Relaxed structures from a DFT study of AlAs (F-43m) with Si on 6.25% of the Al sites (1.4×10²¹ cm⁻³); periodic array of neutral dopants, at the undoped r2SCAN lattice

They can include metastable forms, forms that only their symmetry keeps from distorting, and reference structures, such as a clean host or a free molecule. Many lattices were held, and may come from another functional.

A doped cell (Al15SiAs16), relaxed in r2SCAN on the undoped crystal's lattice:
{"group": "I-43m", "cell": {"a": 11.357}, "sites": [["Al", "6b", 0, 0, 0.5], ["Al", "24g", 0.0021, 0.2497, 0.7503], ["As", "8c", 0.1229, 0.1229, 0.1229], ["As", "24g", 0.1243, 0.3741, 0.3741], ["Si", "2a", 0, 0, 0]]}
